{"compound": "AlSiCN", "space_group": "P3m1", "method": "DD-RSH-CAM", "theoretical DD-RSH-CAM minimum direct gap minus fundamental gap [eV]": 0.83}
{"compound": "Ca3Al2Si2", "space_group": "Immm", "system": "(001) surface", "method": "r2SCAN", "surface formation energy [J m⁻²]": 0.56}
{"compound": "MgGa2SnAs4", "space_group": "I-42m", "method": "HSEsol", "magnetic moment [Bohr magnetons per atom]": 0.00}
{"compound": "Ti5Si4", "space_group": "P4_12_12", "method": "r2SCAN, quasi-harmonic to first order", "r²SCAN orientation-averaged coefficient of linear thermal expansion at 300 K [10⁻⁶/K]": 8.1, "average linear thermal expansion coefficient from 300 to 1000 K calculated with r2SCAN [10⁻⁶/K]": 9.1, "mode-averaged Grüneisen parameter at 300 K calculated with the r²SCAN functional": 1.50, "thermal pressure coefficient αK_T at 300 K calculated with r²SCAN [MPa/K]": 3.57}
{"compound": "Sc4Zn", "space_group": "C2/m", "system": "wavelength: 633, thickness: 10", "method": "PBEsol, from the optical spectrum", "intraband plasma energy ħω_p [eV]": 2.28}
{"compound": "stannite Cu2CdGeS4", "method": "r2SCAN", "r2SCAN λ_ep at a hole doping of 0.1 h⁺/atom": 0.25, "r2SCAN logarithmically averaged phonon energy ħω_log at a doping of 0.1 holes per atom [meV]": 15.0, "superconducting T_c from an anisotropic r2SCAN calculation at a hole concentration of 0.1 per atom [K]": 0.0, "superconducting T_c at 0.1 holes/atom (r2SCAN) [K]": 0.0}
{"compound": "DyNbO4", "space_group": "I4_1/amd", "method": "r2SCAN", "average volume per atom [Å³/atom]": 14.5}
{"compound": "VRh3", "space_group": "Pm-3m", "method": "r2SCAN", "average volume per atom [Å³/atom]": 13.4, "experiment": "volume = 13.66 Å³/atom (diffraction)"}
{"compound": "ZrTa2C", "space_group": "I4/mmm", "method": "r2SCAN", "average volume per atom [Å³/atom]": 16.3}
{"compound": "K2PbO2", "space_group": "P-1", "method": "r2SCAN+rVV10", "magnetic moment [Bohr magnetons per atom]": 0.00}
{"compound": "Zr4Co2In4Sn", "space_group": "Cmmm", "method": "r2SCAN", "average volume per atom [Å³/atom]": 20.4}
{"compound": "As2S3O12", "space_group": "P21/c", "method": "HSE06+D3", "theoretical VBM–CBM gap [eV]": 6.56}
{"compound": "La3GaO6", "space_group": "Cmc21", "method": "r2SCAN+rVV10", "shear elastic modulus [GPa]": 47, "E [GPa]": 127}
{"compound": "2H-AgAlO2", "method": "an optimally tuned hybrid (PBE-based, with a spin-orbit correction)", "theoretical difference between the minimum direct gap and the fundamental gap with the optimally tuned hybrid functional [eV]": 1.16}
{"compound": "Lu4Zr3O12", "space_group": "P-1", "method": "Boltzmann equation in r2SCAN", "Wigner coherence term as a fraction of the total lattice thermal conductivity at 300 K (r2SCAN, Boltzmann transport) [%]": 10.00, "lattice thermal conductivity anisotropy ratio κ_max/κ_min at 300 K (BTE, r2SCAN)": 1.37, "lowest directional κ_L at 300 K (r2SCAN, phonon BTE) [W/(m K)]": 4.13, "mean relative phonon linewidth at 300 K (r2SCAN) [%]": 2.4, "κ_l,avg (300 K, phonon BTE, r2SCAN) [W/(m K)]": 4.91}
{"compound": "W5N6", "space_group": "P63/mcm", "method": "HSE06", "average volume per atom [Å³/atom]": 10.4}
{"compound": "MnP-type PdSi", "method": "r2SCAN", "spin polarization of the current (negative for minority spin) [%]": 0.00, "min. plasma freq. over all directions [eV]": 4.98, "ω_p (maximum over directions) [eV]": 6.02, "resistivity scaling figure of merit ρ_0 × λ [10⁻¹⁶ Ω m²]": 14.0, "ρ_0λ along the optimal transport axis [10⁻¹⁶ Ω m²]": 11.2, "resistivity × electron MFP, worst axis [10⁻¹⁶ Ω m²]": 16.8}
{"compound": "Ca13Pr2", "space_group": "P-1", "method": "r2SCAN", "average volume per atom [Å³/atom]": 42.4}
{"compound": "rhombohedral K2Sn2O3", "space_group": "R-3m", "method": "r2SCAN+rVV10", "shear elastic modulus [GPa]": 26, "E [GPa]": 63}
{"compound": "wurtzite AlN", "space_group": "P63mc", "method": "Boltzmann equation in the hybrid HSE06", "HSE06 BTE fraction of phonon thermal conductivity arising from intermode tunneling at 300 K [%]": 0.03, "lattice thermal conductivity anisotropy ratio κ_max/κ_min at 300 K (BTE, HSE06)": 1.12, "phonon thermal conductivity κ_ph in the direction where it is lowest, from the Boltzmann equation with HSE06 at 300 K [W/(m K)]": 314.69, "mode-averaged relative phonon linewidth ⟨Γ/ω⟩ (HSE06 + BTE, 300 K) [%]": 0.19, "directionally averaged HSE06 κ_L at 300 K [W/(m K)]": 339.0, "experiment": "thermal conductivity = 2.85 W/(cm K) (wurtzite, 300 K, highest measured value)"}
{"compound": "Cu3GeSe4", "space_group": "I-42m", "method": "r2SCAN, from the Fermi surface", "average plasma frequency ω_p [eV]": 2.99}
{"compound": "Sr5Si2P", "space_group": "I4/mcm", "method": "r2SCAN", "bulk modulus [GPa]": 37}
{"compound": "AgCuZnGeTe4", "space_group": "I-4", "method": "r2SCAN+rVV10", "remark": "without scattering by electrons", "phononic thermal conductivity κ_ph parallel to the crystallographic a axis at 300 K from the BTE at the r2SCAN level [W/(m K)]": 3.40, "b-axis κ_l at T = 300 K obtained by solving the BTE with the r²SCAN functional [W/(m K)]": 3.40, "lattice thermal conductivity along [001] at 300 K obtained by solving the BTE with r2SCAN force constants [W/(m K)]": 2.82, "average LTC at 300 K excluding isotope scattering, from r2SCAN Boltzmann transport calculations [W/(m K)]": 3.24, "lattice thermal conductivity along the most conductive direction at 300 K (BTE, r2SCAN) [W/(m K)]": 3.40}
{"compound": "BaZr5O11", "space_group": "P21/c", "method": "r2SCANh", "theoretical minimum direct band gap [eV]": 5.71, "theoretical energy gap including spin-orbit interaction [eV]": 5.70, "theoretical density [g cm⁻³]": 5.12, "decomposition energy (negative if stable) [meV/atom]": 88}
{"compound": "CaMg4Sn2", "space_group": "P42/mnm", "method": "Eliashberg theory (on r2SCAN's linear response, with PBEsol's spin-orbit correction)", "coherence length ξ of the defect-free superconductor [nm]": 273, "r2SCAN λ⟨ω²⟩ with spin-orbit correction where applied [meV²]": 155, "α²F-weighted log-average phonon energy from r2SCAN, including any correction for SOC [meV]": 11.6}
{"compound": "Cu2CdSnTeS3", "space_group": "Cm", "method": "r2SCAN", "magnetic moment [Bohr magnetons per atom]": 0.00}
{"compound": "CBr3F", "space_group": "Pnma", "system": "(021) surface", "method": "r2SCAN+rVV10", "surface formation energy [J m⁻²]": 0.12}
{"compound": "Cd3BeTe4", "space_group": "P-43m", "method": "r2SCAN", "bulk modulus [GPa]": 44}
{"compound": "SrDy3Mn4Si4", "space_group": "P4mm", "method": "r2SCAN", "average volume per atom [Å³/atom]": 20.3}
{"compound": "Na2Pd6P", "space_group": "Fm-3m", "system": "(110) surface", "method": "r2SCAN", "surface formation energy [J m⁻²]": 1.33}
{"compound": "Mg5SeS4", "space_group": "R-3m", "method": "G0W0@r2SCAN", "G0W0 Fermi surface complexity factor for electrons": 3.1, "electron effective mass m* from single-shot GW along the axis of smallest mass [m0]": 0.34, "G₀W₀ conduction-band effective mass in the heavy-mass direction [m0]": 0.34, "assured Fermi surface complexity factor for electrons from G0W0": 3.1, "assured m*_DOS,e (G₀W₀) [m0]": 0.71}
{"compound": "RhTe6I3", "space_group": "R-3c", "method": "HSE06+D3", "average volume per atom [Å³/atom]": 31.6}